Q: What does DFT (PBE) give for SnSiO4 (space group C2221)?
A: The volume is 17.4 Å³ per atom.

Q: What does PBE+D3(BJ) give for trigonal Mo2ReS6 (space group P3m1, no. 156) ((0001) plane strained biaxially by -1.5%)?
A: The volume is 16.9 Å³ per atom.

Q: What does DFT (PBE) give for tetragonal FePt2Ni (space group P4/mmm, no. 123)?
A: The volume is 13.7 Å³ per atom.

Measurements on unstrained AgCuS (Pmc21) find a volume of 17.58 Å³/atom (13 K, diffraction).
Q: What does PET-MAD-S 1.6 (machine-learned potential) give for tetragonal AgCuS (space group P4/nmm, no. 129) ((100) plane strained biaxially by +2.4%)?
A: The volume is 16.3 Å³ per atom.

Measurements on unstrained InP (F-43m) find a volume of 25.41 Å³/atom (diffraction).
Task: estimate the r2SCAN meta-GGA result for wurtzite InP (uniaxial strain ε = +2% along [0001]).
Answer: volume 26.1 Å³ per atom

Q: What does MACE-MPA-0 (machine-learned potential) give for ZrTa2Mo (space group P2/m) (at 10 GPa)?
A: The volume is 17.7 Å³ per atom.

Experimentally, NbSe2 (R3m) has a volume of 21.62 Å³/atom (diffraction).
Q: What does PBE+D3(BJ) give for 3R-NbSe2 (space group R3m)?
A: The volume is 20.9 Å³ per atom.

Task: estimate the PBE+D3(BJ) result for tetragonal ZnHgI4 (space group P-4m2, no. 115) ((001) plane strained biaxially by +2.4%).
Answer: volume 38.4 Å³ per atom

Task: estimate the DFT (PBE) result for MgIn2O4 (space group I4/mmm).
Answer: volume 12.0 Å³ per atom

Q: What does DFT (PBE) give for rhombohedral Co3Pd2Ni2 (space group R3m, no. 160) ((0001) plane strained biaxially by +0.8%)?
A: The volume is 12.5 Å³ per atom.

Experimentally, unstrained Ge2N2O (Cmc21) has a volume of 13.68 Å³/atom (diffraction).
Task: estimate the DFT (PBEsol) result for orthorhombic Ge2N2O (space group Cmc21, no. 36) ((001) plane strained biaxially by +0.5%).
Answer: volume 14.0 Å³ per atom

Q: What does rigid-ion Morse (force field) give for tetragonal Sr2TiSnO6 (space group I4/m, no. 87) (uniaxial strain ε = +1.5% along [001])?
A: The volume is 12.8 Å³ per atom.

Q: What does r2SCAN meta-GGA give for trigonal TaMoN2 (space group P3m1, no. 156) (uniaxial strain ε = -1% along [0001])?
A: The volume is 10.4 Å³ per atom.

Task: estimate the MACE-MPA-0 (machine-learned potential) result for sulvanite-type Cu3TaS4.
Answer: volume 21.4 Å³ per atom

Q: What does PET-OMat-S+D3(BJ) (machine-learned potential) give for rhombohedral CdZnS2 (space group R3m, no. 160)?
A: The volume is 22.2 Å³ per atom.

As measured, BP (F-43m) has a volume of 11.68 Å³/atom (diffraction).
Q: What does DFT-LDA give for wurtzite BP (space group P63mc)?
A: The volume is 11.3 Å³ per atom.

Task: estimate the DFT (PBEsol) result for orthorhombic InAlPSb (space group Pmm2, no. 25) (uniaxial strain ε = +2.4% along [001]).
Answer: volume 27.2 Å³ per atom

Task: estimate the rigid-ion Morse (force field) result for rhombohedral Mg3ZnO4 (space group R-3m, no. 166) (uniaxial strain ε = +0.5% along [0001]).
Answer: volume 9.4 Å³ per atom

Q: What does DFT-LDA give for cubic KSc3VP4 (space group P-43m, no. 215)?
A: The volume is 25.8 Å³ per atom.

Task: estimate the DFT (PBE) result for cubic Er3Co6Al2 (space group Im-3m, no. 229).
Answer: volume 15.7 Å³ per atom

Task: estimate the DFT (PBE) result for tetragonal Cs2CuInBr6 (space group I4/mmm, no. 139) ((110) plane strained biaxially by +1.5%).
Answer: volume 35.6 Å³ per atom

Task: estimate the DFT (PBE) result for tetragonal Ti2CoCu (space group P4/mmm, no. 123) ((100) plane strained biaxially by -1%).
Answer: volume 13.8 Å³ per atom

Task: estimate the DFT (PBE) result for rhombohedral YZrS2 (space group R-3m, no. 166) (pressure: 3 GPa).
Answer: volume 18.9 Å³ per atom

As measured, unstrained AgAl (R-3m) has a volume of 17.18 Å³/atom (diffraction).
Q: What does EAM (force field) give for hexagonal AgAl (space group P-6m2, no. 187) ((0001) plane strained biaxially by +2%) (remark: doubtful: it relaxed to a cell whose proportions differ from the given one's by over 8%)?
A: The volume is 17.3 Å³ per atom.

Task: estimate the DFT (PBE) result for rhombohedral Zr4C3N (space group R-3m, no. 166).
Answer: volume 12.9 Å³ per atom

Q: What does DFT (PBEsol) give for rhombohedral Au4InBi (space group R3, no. 146)?
A: The volume is 20.3 Å³ per atom.

Q: What does SevenNet-0 (machine-learned potential) give for orthorhombic V2TaNbO8 (space group Immm, no. 71) (uniaxial strain ε = -0.8% along [001])?
A: The volume is 11.6 Å³ per atom.

Q: What does MACE-MPA-0 (machine-learned potential) give for hexagonal PdSc2SnO6 (space group P-6m2, no. 187)?
A: The volume is 12.8 Å³ per atom.

Q: What does DFT-LDA give for tetragonal NaSb2NbO6 (space group P4mm, no. 99)?
A: The volume is 14.0 Å³ per atom.

Q: What does BLYP give for rhombohedral Pb2HfTiO6 (space group R3m, no. 160)?
A: The volume is 14.1 Å³ per atom.

Q: What does r2SCAN meta-GGA give for cubic AlCNi3 (space group Pm-3m, no. 221)?
A: The volume is 10.5 Å³ per atom.

Q: What does GFN1-xTB (tight binding) give for orthorhombic In2Ga2AlN5 (space group Imm2, no. 44) ((001) plane strained biaxially by +1%)?
A: The volume is 14.4 Å³ per atom.